Computed values

Pd₃Te₂ (R32) (pH: 0) was studied in a Pourbaix diagram (r2SCAN, with tabulated energies of ions and oxides), where its Gibbs free energy relative to the stable Pourbaix phases at 0.8 V and pH 0 equals 0.26 eV per atom, its fraction of non-O, non-H atoms dissolved or released as gas at pH 0 and 0.8 V equals 100 % and its PBR based on oxygen-containing solid products (pH 0, 0.8 V) equals 0.0.